Simulation summary

| compound | space group | case | functional | remark | result | experiment |
|---|---|---|---|---|---|---|
| AuSe2NbO7 | Cmcm | - | MACE-MPA-0+D3(BJ) (machine-learned potential) | - | lowest optical-branch frequency at the BZ center (negative for an imaginary mode) -139.0 1/cm | - |
| AlB3N4 | C2/m | - | rVV10 | - | mean atomic volume 9.3 A^3/atom | - |
| SiGe | R-3m | - | GFN1-xTB (tight binding) | - | mean atomic volume 23.0 A^3/atom | - |
| La2MnAlO6 | P4/mmm | - | DFT-r2SCAN | doubtful | DOS within ~0.2 eV of EF 0.074 states/eV per atom; spin polarization near the Fermi level 98.35 % | - |
| SnZrO3 | R3m | - | DFT-PBEsol | - | static k value 25.5 | - |
| Ge2InBiTe5 | P3m1 | - | rev-vdW-DF2 | - | formation energy from the elements -0.16 eV per atom | - |
| Co2P | Fm-3m | on the lattice of Ir2P | DFT-PBEsol | doubtful | DOS within ~0.2 eV of EF 0.838 states/eV per atom | - |
| Sc2In2BN5 | Cm | - | DFT-PBEsol | without LO-TO splitting | highest-frequency Γ mode without LO–TO splitting 1108 1/cm | - |
| BaPt2Se3 | P4_12_12 | in the unit cell of BaPt2S3 | DFT (LDA) | doubtful | directional harmonic mean hole mass ⟨1/mh*⟩⁻¹ 1.943 m_0 | - |
| β-Cu2As2O7 | - | - | DFT-PBEsol | not the ground state | cell length a 7.281 Å; b 8.229 Å; lattice parameter c 4.917 Å; volumetric mass density 4.727 g cm⁻³; average nearest-neighbor distance 1.731 Å; angle β between the conventional lattice vectors a and c 111.9 degrees | Cu2As2O7 (monoclinic): density = 4.67 g/cm³ |
| rhombohedral BaTiO3 | - | - | DFT-HSE06 | - | computed electronic band gap 3.69 eV | BaTiO3 (tetragonal perovskite): band gap = 3.2 eV (approximate value) |
| ordered Sn0.5Si0.5Se2 | C2 | -3% biaxial strain parallel to (010) | HSE06@PBE | - | computed direct band gap 1.666 eV | - |
| TaVO5 | P2_1/m | - | PET-OMat-S (machine-learned potential) | - | mean atomic volume 13.3 A^3/atom | TaVO5 (Pnma): volume = 16.19 Å³/atom (diffraction) |
| MoReS2Se2 | Pm | - | DFT (LDA) | doubtful: it includes the strain energy of another functional's geometry | formation energy from the elements -0.65 eV per atom | - |
| ordered Mg0.4Cd0.6Te | R3m | uniaxially strained by +2% along [0001] | DFT-r2SCAN | - | cell length a 4.589 Å; lattice parameter c 57.47 Å; volumetric mass density 4.867 g cm⁻³; average nearest-neighbor distance 2.824 Å; minimum distance from Cd to its nearest neighbors 2.839 Å; maximum first-shell bond length around cadmium 2.862 Å | - |
| TiPtSn | F-43m | in the unit cell of TiPtGe | PBE0 | - | computed direct band gap 3.176 eV | - |